compound  space group  case  functional  remark  calculated VBM–CBM gap [eV]  expt.
CuNiZn2Ge  P2/c  2 + 2 superlattice  r²SCAN  -  0.00  -
Co2IrW  Amm2, orthorhombic  -  PBEsol+DMFT  -  0.00  -
HfZr2AlN  Cmcm  -  HISS  -  0.00  -
SnInAu2Ag4  P3m1, trigonal  (2,2) superlattice  LDA  -  0.00  -
Ag2LuYTe4  P-3m1, trigonal  (1,1) superlattice  HSE06  -  1.25  -
Ga3Pd2  P-3m1, trigonal  -  PBEsol  -  0.00  -
TiAu2  P6/mmm  -  HSE06  -  0.00  -
PtCoRuV  Pmmm, orthorhombic  -  PBEsol  -  0.00  -
SnGeSe4  I-4, tetragonal  (1,1) superlattice  MVS  -  2.56  -
Ba2CPNBr2  Cm  -  GW (G₀W₀@HSE06)  -  4.68  -
Ni2PdCo  R-3m, rhombohedral  -  PBEsol  -  0.00  -
AlTe  Fm-3m, cubic  -  r²SCAN  -  0.00  -
Cu2O3  Fdd2  -  PBEsol  doubtful: the gap is so narrow that the bands may be crossed or inverted  0.08  -
Pt2FeMo  P4/mmm, tetragonal  -  HSE06  -  0.00  -
SnZnSb2  I-42d, tetragonal  -  GW (G₀W₀@r2SCAN)  -  0.49  band gap = 0.4 eV
ZnMgC  R-3m, rhombohedral  (2,2) superlattice  HSE06  -  0.93  -
Hf2C  P-3m1  -  BLYP  -  0.00  -
MgZnPN3  Cm  1 + 1 superlattice  r2SCANh  -  4.14  -
V2CGe  P63/mmc  -  HSE06  -  0.00  band gap = 0 eV (MAX phase, a metal, no gap)
tetragonal WBaO4  -  -  BLYP+U  -  4.79  -
Cu5RhMoTa  Amm2, orthorhombic  (1,1) superlattice  vdW-DF  -  0.00  -
Ag2Tl2SeS  P2_1/m, monoclinic  (2,2) superlattice  HSE06  -  1.15  -
HgAg3Mg2  P-3m1, trigonal  -  HSE06  -  0.00  -
CoNiSi2  P21/m  4 + 4 superlattice  HSE06  -  0.00  -